Simulation summary

Crystal, Space group, System, Functional, Remark, Result, experiment
C, -, "sheet, -0.5% biaxial strain in its plane", LDA, -, theoretical E_g 0.00 eV, -
Li2FeTe2, "P-4m2, No. 115", -, PBE, not the ground state; doubtful, total magnetic moment per atom 0.80 μB per atom, -
Ba2HfZrO6, "Fm-3m, No. 225", "biaxial ε_∥ = +0.5%, (001) plane", PBEsol, -, average electron effective mass 0.47 m_0, -
MgZnSn2O6, "R3, No. 146", -, MACE-MPA-0 (machine-learned potential), -, average volume per atom 11.8 Å³ per atom, -
YInGa4Al2N8, "Cm, No. 8", -, PBE, -, lattice parameter a 13.14 angstrom; b 6.640 angstrom; lattice parameter c 4.649 angstrom; crystallographic density D_x 5.310 g/cc; mean NN distance 1.968 angstrom; conventional unit cell angle β 90.11 °, -
hexagonal CdSe, -, -, r2SCAN+SOC, -, K_0 51 GPa, bulk modulus 55 GPa
α-AlF3, "R-3c, No. 167", -, PBE, -, average volume per atom 11.7 Å³ per atom, volume 10.92 Å³/atom (diffraction)
MnFe2Ni9, Cmmm, -, PBEsol, -, lattice parameter a 4.945 angstrom; b 14.83 angstrom; lattice parameter c 3.497 angstrom; crystallographic density D_x 8.999 g/cc; mean NN distance 2.456 angstrom; minimum first-shell coordination distance d_min of Ni 2.449 angstrom, -
MoGeSi, "I4mm, No. 107", -, PBE, -, mean density of states in a window of roughly ±0.2 eV centred on E_F 0.137 states/eV per atom, -
Sr2LaRuO6, R-3, "+3% biaxial strain in the (11-20) plane, other dimensions held", vdW-DF, -, max. atomic spin moment m_s 1.956 Bohr magnetons, -
SnGe2Si3N8, "C2, No. 5", "biaxial ε_∥ = +2%, (001) plane", mBJ, -, average electron effective mass 0.32 m_0, -
Mg2ZnCl6, -, free-standing 2D crystal, HSE06@PBE, -, theoretical E_g 6.23 eV, -